YTi<sub>2</sub>CoH<sub>6</sub> (Amm2) was studied in DFT-LDA, where its density equals 5.065 g/cm³, its mean distance to the nearest neighbour equals 1.786 Å, its lattice constant a equals 4.264 Å, its lattice constant b equals 3.562 Å, its lattice constant c equals 10.78 Å and its mean distance from the Ti site to its first shell of neighbours equals 1.981 Å.
Within PET-OMAD-S (machine-learned potential), W<sub>3</sub>MoO<sub>12</sub> (Amm2) is found to have a volume of 13.9 Å³/atom.
CuAl (Pm-3m) (using the NiAl cell parameters) was studied in DFT-LDA, where its density of states within about 0.2 eV of the Fermi level equals 0.274 states/eV per atom and its mean Fermi velocity equals 8.969 10⁵ m/s.
PbCdSe<sub>2</sub> (P3m1) was studied in DFT (PBEsol) (remark: without LO-TO splitting), where its highest zone-center phonon equals 186 cm-1.
Gd<sub>2</sub>O<sub>3</sub> (P-3m1) (using the La<sub>2</sub>O<sub>3</sub> cell parameters) was studied in DFT (PBE) (remark: without LO-TO splitting), where its highest zone-center phonon equals 404 cm-1. When unstrained Gd2O3 (Ia-3) is measured, the highest zone-centre phonon is 569 cm⁻¹ (powder, Raman).
C (Fd-3m) was studied in SCAN, where its volume equals 5.6 Å³/atom. As measured, it has a volume of 5.67 Å³/atom (283 K, diffraction).
TaNb<sub>4</sub>CrN<sub>6</sub> (P3m1) (+1.6% uniaxial deformation along [11-20]) was studied in r2SCAN meta-GGA, where its volume equals 10.5 Å³/atom.
PbRuP2 (R3m) (at 4 GPa) was studied in DFT (PBEsol), where its volume equals 21.0 Å³/atom.
MgCaO2 (R-3m) was studied in DFT (PBEsol), where its density equals 3.500 g/cm³, its mean distance to the nearest neighbour equals 2.219 Å, its lattice constant a equals 3.184 Å, its lattice constant c equals 15.62 Å and its mean distance from the Ca site to its 6 nearest neighbours equals 2.327 Å.
antiperovskite Fe<sub>3</sub>AlC (-0.75% uniaxial deformation along [001]) was studied in DFT (PBEsol), where its density equals 6.734 g/cm³, its mean distance to the nearest neighbour equals 2.004 Å, its shortest distance from C to its first shell of neighbours equals 1.842 Å, its longest distance from C to its first shell of neighbours equals 1.859 Å and its mean transverse strain equals 0.134 %.
Within DFT (PBEsol), Mg<sub>2</sub>HgZn<sub>3</sub>S<sub>6</sub> (P3m1) is found to have a volume of 21.3 Å³/atom.
Within PBE+D3(BJ), kesterite Cu<sub>2</sub>ZnSnS<sub>4</sub> is found to have a calculated smallest direct gap of 0.409 eV.